We ran r2SCAN+rVV10 on a slab model of the (11-20) surface of BAlN2 (slab thickness of about 9 Å, surface indexed in the ordered cell) and found that its ionization potential is 5.34 eV. When a tetragonal HfO2(100) slab (slab thickness = 7.2 Å) is calculated with optB88-vdW, the electron affinity is 2.38 eV. Experiment gives HfO2 (phase not stated) an electron affinity of 2.7 eV. When CsTl3Sn2Cl12 (space group P-4m2) is calculated with LDA (remark: doubtful), the hole mass (harmonic mean over directions) is 1.737 m_e. When a (11-20) slab of Co2NiSi6 (cobalt nickel silicide) (space group P-3m1) (slab thickness = 7.5 Å) is calculated with rev-vdW-DF2 (remark: doubtful: it includes the strain energy of another functional's geometry), the surface energy is 1.80 J/m². When Ni2Pt2GeSi3 (space group Pm) is calculated with PET-OMat-S (machine-learned potential), the volume is 14.2 Å³ per atom. When SrZrO3 (space group Pnma) is calculated with mBJ, the calculated band gap is 4.61 eV. When substitutional S on the Br site (S_Br) (6-fold site) in Li6VBr8 (lithium vanadium bromide) (space group I4/mmm) (1-in-16 replacement) is calculated with SCAN, the net spin moment of the cell is 5 μB and the largest spin moment on one atom is 2.273 μB. When a (110) slab of In2O3 (indium oxide) (space group C2/m) (slab thickness = 9.5 Å) is calculated with PBEsol, the calculated band gap is 0.96 eV. In experiments on bulk In2O3 (cubic, Ia-3), the band gap is 2.8 eV. We ran r²SCAN on a (11-20) slab of Y2Sc2Si3 (yttrium scandium silicide) (space group P-6m2) (slab thickness = 9.4 Å) and found that its density of states within about 0.2 eV of the Fermi level is 0.659 states/eV per atom. We ran LDA on a (010) slab of Ni2GaAs (nickel gallium arsenide) (space group Pmn21) (slab thickness = 10.9 Å) (remark: doubtful: it includes the strain energy of another functional's geometry) and found that its surface energy is 2.12 J/m². We ran PBE+D3(BJ) on HfSTe (space group P3m1) and found that its lattice constant a is 3.734 Å, its lattice constant c is 6.242 Å, its density is 7.449 g/cm³, its mean distance to the nearest neighbour is 2.647 Å and its mean spacing of the layers is 6.242 Å. We ran r2SCAN+D3(BJ) on a Zn3Si2GeN6(10-10) slab (space group P31m) (slab thickness = 9.4 Å) (remark: doubtful: it includes the strain energy of another functional's geometry) and found that its surface energy is 1.51 J/m². When a two-dimensional crystal of GeTe is calculated with SCAN, the electron affinity is 3.49 eV. We ran PBEsol on the (110) surface of CoRuGeSi (space group P4mm) (8.8 Å film) and found that its mean distance to the nearest neighbour is 2.334 Å, its distance between the film's outermost nuclei is 7.017 Å and its shortest distance between two atoms is 2.233 Å. When SrSi (strontium silicide) (space group Cmcm) is calculated with PET-MAD-S 1.6 (machine-learned potential), the formation energy is -0.56 eV per atom. When it is measured, the formation enthalpy is -103.4 kJ/mol (powder, 298 K, Knudsen effusion mass spectrometry and weight loss). When a sheet of gamma-In2S3 (space group P-3m1) (3 layers) is calculated with PBE+D3, the calculated smallest direct gap is 0.841 eV. As measured, bulk In2S3 (β, tetragonal, spinel type, I41/amd) has a smallest direct gap of 2.03 eV. When substitutional Zn on the Hg site (ZnHg) in CaHgBi intermetallic (space group F-43m) (1-in-8 replacement) is calculated with PBEsol, the substitution energy is 0.24 eV. We ran PBE on Ga substituting for Si in Mg2GeSiN4 (space group Pc) (1 in 4) and found that its lattice constant a is 5.153 Å, its lattice constant b is 6.601 Å, its lattice constant c is 5.489 Å, its mean distance from the doped site to its 4 nearest neighbours is 1.949 Å and its change in volume per atom is 2.096 %. We ran SCAN on MgCo2S4 (magnesium cobalt sulfide) (space group Fd-3m) and found that its volume is 16.5 Å³ per atom. We ran PBE on Ag substituting for Mo in NbWMo (space group P3m1) (25% Ag) and found that its density of states within about 0.4 eV of the Fermi level is 0.733 states/eV per atom. We ran LDA on a neutral Ge-on-Sn antisite (next to 1 Ge and 3 Sn) in Sn2Ge5Si (space group R3m) (32-atom cell) and found that its density of states within about 0.4 eV of the Fermi level is 0.127 states/eV per atom. We ran PBE on a (001) slab of W4GaS8 (tungsten gallium sulfide) (space group F-43m) (slab thickness = 14.7 Å) and found that its mean distance to the nearest neighbour is 2.339 Å, its distance between the film's outermost nuclei is 12.58 Å and its shortest distance between two atoms is 2.295 Å. When VP2O7 (space group P21) is calculated with PBE, the largest spin moment on one atom is 0.792 μB. When a Z-phase NbCrN(100) slab (slab thickness = 7.5 Å) is calculated with vdW-DF-cx (remark: doubtful: the cells may be in different spin or electronic states, so their differences needn't come from the stated change), the density of states within about 0.2 eV of the Fermi level is 0.602 states/eV per atom. We ran PBEsol on the (010) surface of TiPdSi2 (space group P21/m) (5.3 Å film) and found that its mean distance to the nearest neighbour is 2.426 Å, its distance between the film's outermost nuclei is 3.966 Å and its shortest distance between two atoms is 2.366 Å. We ran PBE on substitutional vanadium on the Ta site in a sheet of TaWSe4 (tantalum tungsten selenide) (1-in-6 replacement) and found that its density of states within about 0.4 eV of the Fermi level is 0.463 states/eV per atom, its spin polarisation near the Fermi level is -1.31 %, its net spin moment of the cell is 0.390 μB and its largest spin moment on one atom is 0.631 μB. When a slab model of the (010) surface of Cd2SnO4 (cadmium tin oxide) (ca. 10 Å thick, outermost cadmium exchanged for magnesium) is calculated with PBEsol (remark: doubtful), the ionization potential is 6.50 eV. When a (010) slab of TiTaWMo intermetallic (space group Cmm2) (slab thickness = 9.1 Å) is calculated with LDA, the density of states within about 0.2 eV of the Fermi level is 1.125 states/eV per atom. When substitutional Hg on the Ga site (HgGa) in Cu2InGaSe4 (copper indium gallium selenide) (space group I-4) (1-in-4 replacement) is calculated with PBE, the lattice constant a is 5.777 Å, the lattice constant c is 11.70 Å, the mean distance from the doped site to its 4 nearest neighbours is 2.677 Å and the change in volume per atom is 1.336 %. When the (110) surface of Li2O (space group Fm-3m) (11.5 Å film) is calculated with HSE06@PBE, the electron affinity is 1.30 eV. We ran PBE on substitutional P on the Ge site (PGe) (site 1 of 4) in SnGe4 (tin germanide) (space group C2/m) (6.25% P doping) and found that its lattice constant a is 13.88 Å, its lattice constant b is 4.240 Å, its lattice constant c is 10.23 Å, its mean distance from the doped site to its 4 nearest neighbours is 2.516 Å and its change in volume per atom is -0.004 %. When substitutional N on the C site (NC) (site 1 of 6) in MoSi2C3 (space group P3m1) (1-in-24 replacement) is calculated with PBE, the lattice constant a is 3.101 Å, the lattice constant c is 16.22 Å, the mean distance from the doped site to its 4 nearest neighbours is 1.989 Å and the change in volume per atom is -0.355 %.